CsBeBrCl2 (Cc), +2.4% uniaxial strain parallel to [100] by r2SCAN (remark: without LO-TO splitting) => ω_max(Γ) 593 cm⁻¹
BeZnPb2Sb2As2 (P1) by PBEsol => polycrystalline transverse sound velocity 1.909 km s⁻¹, Debye temperature from elastic wave velocities 210.5 K
InFeF6 (P-1) by r2SCANh => magnetic moment per atom 0.00 Bohr magnetons per atom
BaZnAl3 (I-4m2) by HSE06 (remark: without LO-TO splitting) => ω_max(Γ) 310 cm⁻¹
ZrTi5O2 (Imm2) by r2SCAN (remark: doubtful: the cells may differ in a second way, such as a distortion that only some of them made, so their differences needn't come from the stated change) => DOS near EF (about ±0.4 eV) 0.556 states/eV per atom, highest Gamma-point phonon wavenumber of the calculated cell 601.8 cm⁻¹
In2GaAl2P5 (I-4m2) by PBEsol => elastic stiffness c13 59.87 GPa, elastic stiffness c33 113.1 GPa, elastic stiffness c44 52.29 GPa, Poisson's ratio (Hill) 0.279, empirically predicted hardness HV 6.087 GPa, speed of sound (longitudinal, polycrystalline) 5.889 km s⁻¹
Mg2TiO4 (Pbam) by SCAN+rVV10 => energy relative to the Fd-3m phase 57.15 meV/atom
Zn3CdSSe2Te (P1) by PBEsol => lowest zone-center optical phonon frequency (negative if imaginary) 56.42 cm⁻¹
In (Cmcm) by LDA => DOS near EF (about ±0.2 eV) 0.453 states/eV per atom
PdCu2Sn2 (P-6m2) by SOGGA => theoretical band gap 0.00 eV
Cu6SnWSe4S4 (Imm2), (010) plane strained biaxially by +2.4%, remaining dimensions unchanged by HSE06 => theoretical band gap 1.32 eV
NaRhSe2 (R3m) by HSEsol => theoretical band gap 1.51 eV
Ta2Pd3RhAl2 (I4mm) by SCAN+rVV10 => atomic volume 14.5 Å^3/atom
AgCuIn2Se4 (I-42m) by PBEsol+D3 => theoretical band gap 0.00 eV [experiment: AgCuIn2Se4 (alloy, I-42d): band gap = 1.14 eV (film, optical absorption)]
Ba2SrNb2O8 (R-3m) by PBEsol (remark: without LO-TO splitting) => ω_max(Γ) 866 cm⁻¹
Sn4S6SeTe (R3m) by r2SCAN => harmonic mean of the directional hole effective masses 0.940 m_0
BiSF (P6_3mc) by PET-MAD-S 1.6 (machine-learned potential) => atomic volume 21.9 Å^3/atom
2H-SiGe, under biaxial strain of -2.4% in the (0001) plane by PBEsol => theoretical band gap 0.20 eV [experiment: Si0.5Ge0.5 (alloy, amorphous): optical gap = 1.45 eV (film, hydrogenated a-Si,Ge:H, about 50 at.% Ge, glow discharge, Tauc plot)]
PdInSn (F-43m) by HSE03 => theoretical band gap 0.00 eV
YTaN2O (Pmc2_1) by HISS+SOC => theoretical band gap 3.00 eV [experiment: YTaN2O (alloy, Pnma): band gap = 2.1 eV (diffuse reflectance)]
pyrite-type MgO2, under biaxial strain of -1.5% in the (001) plane by optB88-vdW => atomic volume 9.6 Å^3/atom
CuAlS2 (P6_3/mmc), +2.4% uniaxial strain parallel to [11-20] by PBEsol (remark: without LO-TO splitting) => ω_max(Γ) 491 cm⁻¹ [experiment: unstrained CuAlS2 (I-42d): highest zone-centre phonon = 446 cm⁻¹ (single crystal, 300 K, Raman scattering)]
HfZrS3Te (Cm), under biaxial strain of +1.5% in the (100) plane by HSE06+D3(BJ) => theoretical min. direct gap 0.680 eV, ΔE vs. the undeformed cell 4.805 meV/atom, half-trace of the in-plane stress tensor (compression negative) 2.137 GPa
Sr3Lu4O9 (R3) by PBEsol => average electron effective mass 0.39 m_0